Calculated properties

Q: What does DFT-PBEsol give for tetragonal Sr2HfTiO6 (P4/mmm, tetragonal) (-2% (001) biaxial strain)?
A: The cell length a is 5.527 angstrom, the lattice constant c is 4.061 angstrom, the density ρ is 6.660 g/cm³, the average nearest-neighbor distance is 2.109 angstrom, the shortest center-to-vertex distance in the O coordination polyhedron is 1.900 angstrom and the distance from oxygen to the furthest atom in its first coordination sphere is 2.030 angstrom.

Q: What does DFT-PBEsol give for Cs3BrI2 (I4/mmm)?
A: The cell length a is 5.319 angstrom, the lattice constant c is 22.46 angstrom, the density ρ is 3.828 g/cm³, the average nearest-neighbor distance is 3.694 angstrom, the shortest center-to-vertex distance in the Br coordination polyhedron is 3.624 angstrom and the distance from bromine to the furthest atom in its first coordination sphere is 3.761 angstrom.

Task: estimate the DFT (r2SCAN) result for rhombohedral Cd2Zn3S3Se2 (R3m, rhombohedral) (-3% [0001] uniaxial strain).
Answer: cell length a 4.056 angstrom, lattice constant c 48.12 angstrom, density ρ 4.906 g/cm³, average nearest-neighbor distance 2.376 angstrom, shortest center-to-vertex distance in the Cd coordination polyhedron 2.502 angstrom and distance from cadmium to the furthest atom in its first coordination sphere 2.618 angstrom

Q: What does DFT-PBEsol give for ScInN2 (P3m1)?
A: The cell length a is 3.239 angstrom, the lattice constant c is 15.64 angstrom, the density ρ is 6.583 g/cm³ and the average nearest-neighbor distance is 2.264 angstrom.

Task: estimate the DFT-PBEsol result for Co3Cu4Al (P3m1).
Answer: cell length a 2.534 angstrom, lattice constant c 16.40 angstrom, density ρ 8.337 g/cm³ and average nearest-neighbor distance 2.484 angstrom

Q: What does DFT-PBE give for rhombohedral Fe2CoNi (R3m, rhombohedral)?
A: The cell length a is 2.512 angstrom, the lattice constant c is 24.97 angstrom, the density ρ is 8.375 g/cm³ and the average nearest-neighbor distance is 2.508 angstrom.

Q: What does DFT-PBE give for Zn6CN2Te (Pmn21) (+3.6% biaxial strain in the (100) plane)?
A: The cell length a is 9.672 angstrom, the b-axis lattice constant is 6.329 angstrom, the lattice constant c is 6.702 angstrom, the density ρ is 4.532 g/cm³, the average nearest-neighbor distance is 1.988 angstrom and the shortest center-to-vertex distance in the Zn coordination polyhedron is 1.919 angstrom.

Q: What does DFT-PBEsol give for rhombohedral GeSi3C4 (R3m, rhombohedral) (pressure: 5 GPa)?
A: The cell length a is 2.907 angstrom, the lattice constant c is 34.78 angstrom, the density ρ is 4.011 g/cm³, the average nearest-neighbor distance is 1.817 angstrom, the shortest center-to-vertex distance in the C coordination polyhedron is 1.744 angstrom and the distance from carbon to the furthest atom in its first coordination sphere is 1.974 angstrom.

Task: estimate the DFT-PBEsol result for AuCu2AsS4 (P-42m).
Answer: cell length a 5.404 angstrom, lattice constant c 5.246 angstrom, density ρ 5.715 g/cm³ and average nearest-neighbor distance 2.293 angstrom

Task: estimate the DFT-PBE result for GaBP2 (P-4m2) (Pmm2 order with 67% unlike pairs).
Answer: cell length a 3.503 angstrom, lattice constant c 10.37 angstrom, density ρ 3.719 g/cm³ and average nearest-neighbor distance 2.122 angstrom

Task: estimate the DFT-PBEsol result for tetragonal Ba2FeNbO6 (P4/mmm, tetragonal) (+1.5% (001) biaxial strain) (remark: not the ground state).
Answer: cell length a 4.051 angstrom, lattice constant c 8.127 angstrom, density ρ 6.466 g/cm³, average nearest-neighbor distance 2.147 angstrom, shortest center-to-vertex distance in the Fe coordination polyhedron 2.026 angstrom and distance from iron to the furthest atom in its first coordination sphere 2.119 angstrom

Task: estimate the DFT (r2SCAN) result for monoclinic Li4Nb3Mn3Te2O16 (Cm, monoclinic) (+1.2% [010] uniaxial strain) (remark: not the ground state).
Answer: cell length a 10.92 angstrom, b-axis lattice constant 6.100 angstrom, lattice constant c 10.43 angstrom, density ρ 4.698 g/cm³, average nearest-neighbor distance 1.938 angstrom and shortest center-to-vertex distance in the Mn coordination polyhedron 2.072 angstrom

Task: estimate the DFT-PBEsol result for Sn3SiGe4 (P3m1).
Answer: cell length a 4.212 angstrom, lattice constant c 13.85 angstrom, density ρ 5.265 g/cm³, average nearest-neighbor distance 2.522 angstrom, shortest center-to-vertex distance in the Sn coordination polyhedron 2.606 angstrom and distance from tin to the furthest atom in its first coordination sphere 2.830 angstrom

Q: What does DFT-PBEsol give for Ga6P2AsSb3 (P3m1)?
A: The cell length a is 4.115 angstrom, the lattice constant c is 20.17 angstrom, the density ρ is 5.167 g/cm³, the average nearest-neighbor distance is 2.473 angstrom, the shortest center-to-vertex distance in the Ga coordination polyhedron is 2.357 angstrom and the distance from gallium to the furthest atom in its first coordination sphere is 2.654 angstrom.

Q: What does DFT (r2SCAN) give for GeSiO4 (P63)?
A: The cell length a is 5.076 angstrom, the lattice constant c is 8.884 angstrom, the density ρ is 2.760 g/cm³ and the average nearest-neighbor distance is 1.630 angstrom.

Measurements on unstrained MgSiO3 (enstatite, Pbca) find a density of 3.209 g/cm³ (298 K, given as specific gravity).
Task: estimate the DFT-PBE result for rhombohedral MgSiO3 (R3c, rhombohedral) (-1.2% (0001) biaxial strain).
Answer: cell length a 4.819 angstrom, lattice constant c 12.65 angstrom, density ρ 3.931 g/cm³, average nearest-neighbor distance 1.808 angstrom, shortest center-to-vertex distance in the O coordination polyhedron 1.762 angstrom and distance from oxygen to the furthest atom in its first coordination sphere 2.120 angstrom

Experiment gives unstrained CaS (oldhamite, Fm-3m) a density of 2.59 g/cm³ (calculated from X-ray cell). Experiment gives unstrained CaS (rock salt, Fm-3m) a = 5.689 Å (298 K, X-ray diffraction).
Task: estimate the DFT-PBE result for rocksalt CaS (Fm-3m, cubic) (+2.4% (111) biaxial strain).
Answer: cell length a 5.771 angstrom, density ρ 2.495 g/cm³, average nearest-neighbor distance 2.886 angstrom, shortest center-to-vertex distance in the S coordination polyhedron 2.886 angstrom, distance from sulfur to the furthest atom in its first coordination sphere 2.886 angstrom and relative change in the (111) interplanar spacing -1.642 %

Task: estimate the DFT-PBE result for Lu2TaNbO8 (P2) (-0.75% uniaxial strain along [100]).
Answer: cell length a 5.061 angstrom, b-axis lattice constant 5.509 angstrom, lattice constant c 5.288 angstrom, density ρ 8.511 g/cm³, average nearest-neighbor distance 1.976 angstrom and shortest center-to-vertex distance in the Lu coordination polyhedron 2.259 angstrom

Q: What does DFT (r2SCAN) give for orthorhombic HfTiSi2O8 (Pmmm, orthorhombic)?
A: The cell length a is 2.887 angstrom, the b-axis lattice constant is 6.313 angstrom, the lattice constant c is 6.403 angstrom, the density ρ is 5.841 g/cm³, the average nearest-neighbor distance is 1.850 angstrom and the shortest center-to-vertex distance in the Ti coordination polyhedron is 1.883 angstrom.

Experiment gives TaGa3 (I4/mmm) at ambient pressure a = 3.79, c = 8.94 Å (diffraction).
Task: estimate the DFT-PBE result for tetragonal TaGa3 (I4/mmm, tetragonal) (pressure: 3 GPa).
Answer: cell length a 3.813 angstrom, lattice constant c 8.693 angstrom, density ρ 10.25 g/cm³, average nearest-neighbor distance 2.696 angstrom, shortest center-to-vertex distance in the Ta coordination polyhedron 2.696 angstrom and distance from tantalum to the furthest atom in its first coordination sphere 2.891 angstrom

Task: estimate the DFT-PBEsol result for tetragonal Sr2ZrSnO6 (P4/m, tetragonal) (+0.5% (110) biaxial strain).
Answer: cell length a 5.716 angstrom, lattice constant c 4.178 angstrom, density ρ 5.854 g/cm³, average nearest-neighbor distance 2.177 angstrom, shortest center-to-vertex distance in the Sn coordination polyhedron 2.047 angstrom and distance from tin to the furthest atom in its first coordination sphere 2.089 angstrom

Measurements on GeO2 (α) find a density of 6.239 g/cm³.
Q: What does DFT-PBE give for alpha-PbO2-type GeO2?
A: The cell length a is 4.375 angstrom, the b-axis lattice constant is 5.410 angstrom, the lattice constant c is 4.840 angstrom, the density ρ is 6.067 g/cm³, the average nearest-neighbor distance is 1.897 angstrom and the minimum nearest-neighbour distance for Ge is 1.897 angstrom.

Task: estimate the DFT-PBEsol result for orthorhombic Cu2CdSnTe2S2 (Fmm2, orthorhombic) (+1% (001) biaxial strain).
Answer: cell length a 8.352 angstrom, b-axis lattice constant 8.361 angstrom, lattice constant c 11.44 angstrom, density ρ 5.634 g/cm³, average nearest-neighbor distance 2.431 angstrom and shortest center-to-vertex distance in the Sn coordination polyhedron 2.506 angstrom

As measured, K2PdC2 (P-3m1) has a = 5.109 Å (295 K, synchrotron powder diffraction).
Task: estimate the DFT (LDA) result for trigonal K2PdC2 (P-3m1, trigonal).
Answer: cell length a 4.959 angstrom, lattice constant c 5.187 angstrom, density ρ 3.136 g/cm³ and average nearest-neighbor distance 2.061 angstrom

Q: What does PBE+D3(BJ) give for trigonal W4S3Se5 (P3m1, trigonal)?
A: The cell length a is 3.231 angstrom, the lattice constant c is 25.06 angstrom, the density ρ is 8.985 g/cm³, the average nearest-neighbor distance is 2.473 angstrom, the shortest center-to-vertex distance in the Se coordination polyhedron is 2.526 angstrom and the distance from selenium to the furthest atom in its first coordination sphere is 2.535 angstrom.

In experiments on Ba2CdOsO6 (double perovskite, Fm-3m) at ambient pressure, a = 8.363 Å.
Task: estimate the DFT-PBEsol result for cubic Ba2CdOsO6 (Fm-3m, cubic) (pressure: 3 GPa).
Answer: cell length a 8.221 angstrom, density ρ 8.048 g/cm³, average nearest-neighbor distance 2.138 angstrom and average of the 6 shortest interatomic distances from the Cd site 2.203 angstrom

When unstrained Cu6Hg3As4S12 (R3) is measured, a = 13.73, c = 9.329 Å (diffraction). When unstrained Cu6Hg3As4S12 (aktashite, R3) is measured, the density is 5.5 g/cm³ (experimental density).
Q: What does DFT-PBE give for aktashite (Cu6Hg3As4S12) (+0.5% [0001] uniaxial strain)?
A: The cell length a is 13.93 angstrom, the lattice constant c is 9.506 angstrom, the density ρ is 5.197 g/cm³, the average nearest-neighbor distance is 2.344 angstrom, the shortest center-to-vertex distance in the S coordination polyhedron is 2.293 angstrom and the distance from sulfur to the furthest atom in its first coordination sphere is 2.622 angstrom.

Task: estimate the DFT-PBEsol result for rhombohedral PbHgSeTe (R3m, rhombohedral).
Answer: cell length a 4.304 angstrom, lattice constant c 20.66 angstrom, density ρ 9.231 g/cm³ and average nearest-neighbor distance 2.963 angstrom

When unstrained KLi6BiO6 (R-3m) is measured, a = 8.416, c = 7.294 Å (293 K, diffraction).
Task: estimate the DFT-PBE result for rhombohedral KLi6BiO6 (R-3m, rhombohedral) (+0.5% [1-100] uniaxial strain).
Answer: cell length a 8.546 angstrom, lattice constant c 7.373 angstrom, density ρ 4.136 g/cm³, average nearest-neighbor distance 2.059 angstrom, shortest center-to-vertex distance in the O coordination polyhedron 1.966 angstrom and distance from oxygen to the furthest atom in its first coordination sphere 2.166 angstrom

Task: estimate the DFT-PBE result for orthorhombic Ag2Cd (Immm, orthorhombic) (+1.2% (001) biaxial strain).
Answer: cell length a 3.084 angstrom, b-axis lattice constant 4.192 angstrom, lattice constant c 8.867 angstrom, density ρ 9.507 g/cm³, average nearest-neighbor distance 2.946 angstrom and shortest center-to-vertex distance in the Cd coordination polyhedron 2.946 angstrom

In the lab, unstrained PdZn (P4/mmm) shows a = 2.899, c = 3.346 Å (diffraction).
Q: What does DFT-PBEsol give for L10 PdZn (P4/mmm) (+1.6% uniaxial strain along [001])?
A: The cell length a is 2.833 angstrom, the lattice constant c is 3.426 angstrom, the density ρ is 10.37 g/cm³, the average nearest-neighbor distance is 2.636 angstrom, the shortest center-to-vertex distance in the Pd coordination polyhedron is 2.636 angstrom and the distance from palladium to the furthest atom in its first coordination sphere is 2.833 angstrom.

Measurements on unstrained IrSb3 (skutterudite, Im-3) find a = 9.253 Å (298 K) and a density of 9.35 g/cm³.
Q: What does DFT (r2SCAN) give for cubic IrSb3 (Im-3, cubic) (+0.8% [111] uniaxial strain)?
A: The cell length a is 9.339 angstrom, the density ρ is 9.092 g/cm³, the average nearest-neighbor distance is 2.636 angstrom, the shortest center-to-vertex distance in the Ir coordination polyhedron is 2.635 angstrom, the distance from iridium to the furthest atom in its first coordination sphere is 2.644 angstrom and the average lateral strain is -0.213 %.